| compound | symmetry | case | method | result | measured |
|---|---|---|---|---|---|
| Ti₂SiN | R3̄m | - | r²SCAN | N(E) within ~0.2 eV of E_F 0.645 states/eV per atom; ⟨v_F⟩ 4.209 10⁵ m/s | - |
| L10 NiPd | P4/mmm | - | r²SCAN | N(E) within ~0.2 eV of E_F 1.266 states/eV per atom; ⟨v_F⟩ 3.187 10⁵ m/s; electron spin polarization in an energy window around E_F -78.58 %; maximum spin magnetic moment on a single atom 0.946 Bohr magnetons | - |
| rock-salt TaC | - | +3% [111] uniaxial strain | LDA | N(E) within ~0.2 eV of E_F 0.311 states/eV per atom; ⟨v_F⟩ 9.441 10⁵ m/s; uniaxial tensile stress (negative in compression) 13.62 GPa | - |
| K₂CuCl | Cmcm | - | PBEsol+U | N(E) within ~0.2 eV of E_F 0.219 states/eV per atom | - |
| Ti₄IrAu | P4/mmm | in the unit cell of Ti₄IrCu | MS0 | N(E) within ~0.2 eV of E_F 0.440 states/eV per atom | - |
| Ir₅Pt | Cmmm | (001) plane strained biaxially by +2%, remaining dimensions unchanged | PBEsol | N(E) within ~0.2 eV of E_F 1.068 states/eV per atom; elastic strain energy 28.16 meV/atom; half-trace of the in-plane stress tensor (compression negative) 14.93 GPa | - |
| MoSi2-type Ti₂Pd | I4/mmm | -0.75% [100] uniaxial strain | HSE06 | N(E) within ~0.2 eV of E_F 0.472 states/eV per atom; ⟨v_F⟩ 5.656 10⁵ m/s; elastic strain energy 0.530 meV/atom; uniaxial tensile stress (negative in compression) -1.416 GPa | - |
| Ba₂Cu₂CoO₂S₂ | I4/mmm | at a pressure of 12 GPa | LDA | N(E) within ~0.2 eV of E_F 0.357 states/eV per atom; electron spin polarization in an energy window around E_F -53.44 %; maximum spin magnetic moment on a single atom 1.403 Bohr magnetons | Ba2Cu2CoO2S2 (I4/mmm) at ambient pressure: ordered moment = 4.45 μB (for Co, powder neutron diffraction) |